Compound & Space group & System & measured & Functional & Remark & Result \\
\hline
SnGa$_2$Cd$_3$O$_8$ & Cm & - & - & PBE & - & avg. distance from Ga to its 5 NNs 1.983 Å \\
CuCo & P$\bar{6}$m2 & - & - & PBE & - & bulk modulus K 167 GPa \\
(010)-oriented ordered Sn$_{0.5}$Si$_{0.5}$O$_2$ surface & Cmmm & d$_{slab}$ = 12.9 Å & - & PBE & - & calculated minimum direct band gap 1.528 eV \\
Ga$_5$InSe$_4$S$_2$ & - & freestanding sheet & - & HSE06@PBE & - & calculated band gap 2.83 eV \\
(11$\bar{2}$0)-oriented Si$_3$CGe$_2$ surface & P3m1 & d$_{slab}$ = 7.3 Å & - & PBE & - & work function Φ 4.63 eV \\
MgCaH$_4$ & P2$_1$/m & - & - & PBE & - & cell length a 5.864 Å; unit-cell edge length b 3.652 Å; lattice constant c 6.110 Å; density ρ 1.765 g/cm3; ⟨d$_{NN}$⟩ 2.016 Å; angle between the a and c axes of the conventional cell 100.3 degrees \\
AlGa$_2$ScO$_6$ & Cm & - & - & LDA & - & avg. distance from Ga to its 4 NNs 1.833 Å \\
(11$\bar{2}$0)-oriented Si$_2$CGe surface & R3m & d$_{slab}$ = 3.4 Å & - & PBEsol & - & conduction band minimum below the vacuum level 4.21 eV \\
(110)-oriented aluminum nitride surface & Fm$\bar{3}$m & d$_{slab}$ = 22.9 Å & - & LDA & doubtful: it includes the strain energy of another functional's geometry & surface energy 3.80 J/m² \\
(110)-oriented sphalerite-type cadmium telluride surface & - & d$_{slab}$ = 7.0 Å & ionisation energy 5.8 eV ((110) face) & revPBE & - & ionization potential (IP) 5.18 eV \\
ordered Hf$_{2.5}$Ti$_{0.5}$CrN$_4$ & I4/mmm & - & - & vdW-DF2 & - & magnetic moment per atom 0.35 μB/atom \\
GeCrTe$_3$ & R$\bar{3}$ & freestanding sheet, 2-layer slab & - & LDA & - & highest spin moment of any atom 3.038 μB \\
CuMg$_3$O$_4$ & Pm$\bar{3}$m & - & - & AM05 & - & density of states within about 0.4 eV of the Fermi energy 0.167 states/eV per atom \\
(11$\bar{2}$0)-oriented ordered Ga$_{0.5}$Sc$_{0.5}$N surface & R3m & d$_{slab}$ = 6.6 Å & - & PBEsol & - & surface energy 1.49 J/m² \\
(11$\bar{2}$0)-oriented cobalt aluminide surface & R$\bar{3}$m & d$_{slab}$ = 5.4 Å & - & PBEsol & - & surface energy 2.07 J/m² \\
titanium disulfide & P$\bar{3}$m1 & freestanding sheet, 1L & - & r2SCAN+rVV10 & - & ionization potential (IP) 5.90 eV \\
ordered Hf$_{0.5}$Ti$_{0.5}$O$_2$ & - & (001) thin film, ~7 Å thick, indexed on the ordered crystal's axes, outermost O replaced by Te & - & HSE06 & - & conduction band minimum below the vacuum level 4.26 eV \\
(111)-oriented bcc tungsten surface & - & d$_{slab}$ = 4.6 Å & work function 4.3 eV (single crystal, (111) face, thermionic emission) & PBE & - & work function Φ 3.97 eV \\
ordered Ta$_{1.5}$Nb$_{0.5}$O$_5$ & Pm & - & - & PBEsol & - & cell length a 6.789 Å; unit-cell edge length b 3.861 Å; lattice constant c 7.685 Å \\
(110)-oriented LaMg$_3$ surface & Fm$\bar{3}$m & d$_{slab}$ = 5.3 Å & - & r2SCAN & - & work function Φ 3.38 eV \\
(001)-oriented potassium fluoride surface & Fm$\bar{3}$m & d$_{slab}$ = 5.3 Å & bulk KF (Fm-3m): band gap 11.0 eV & HSE06 & - & calculated band gap 6.62 eV \\
(001)-oriented rock-salt magnesium oxide surface & - & d$_{slab}$ = 17.0 Å & surface energy 1.2 J/m² (rock-salt, (001) face) & PBEsol+D3(BJ) & doubtful: it includes the strain energy of another functional's geometry & surface energy 1.68 J/m² \\
(110)-oriented chalcopyrite copper indium telluride surface & - & d$_{slab}$ = 4.4 Å & - & PET-OMat-S (machine-learned potential) & - & surface energy 0.26 J/m² \\
ordered Hf$_{0.5}$Ti$_{0.5}$S$_2$ & Pc & - & - & PET-OMAD-S (machine-learned potential) & - & bulk modulus K 78 GPa \\
GeSiO4 & I41md & In substituting for Ge, 1 in 6 & - & PBEsol & doubtful & cell spin magnetic moment 0.276 μB; highest spin moment of any atom 0.024 μB \\
Si5C3 & P-43m & - & - & PBE & - & V/N 12.6 Å^3/atom \\
Si$_3$As$_3$N & P6$_3$/m & - & - & PBE+D3 & doubtful: the gap is so narrow that the bands may be inverted & hole effective mass m$_h$* harmonically averaged over directions 0.332 mₑ \\
AgPdAl2 & Fm-3m & - & - & r2SCAN & - & density of states within about 0.2 eV of the Fermi energy 0.197 states/eV per atom; average band velocity magnitude at E$_F$ 13.17 10⁵ m/s \\
ordered HfSe$_{1.2}$Te$_{0.8}$ & P3m1 & - & - & PBE+D3(BJ) & - & E$_f$ -1.12 eV/atom \\
monoclinic Rb2KNaS6 & Cm & - & - & optB88-vdW & doubtful & hole effective mass m$_h$* harmonically averaged over directions 2.449 mₑ \\
1T-chromium ditelluride & - & freestanding sheet, 4-layer slab & - & r2SCAN+rVV10 & - & work function Φ 5.49 eV \\
(010)-oriented NiPdGe$_2$ surface & Pmn2$_1$ & d$_{slab}$ = 11.2 Å & - & optB88-vdW & - & calculated band gap 0.00 eV \\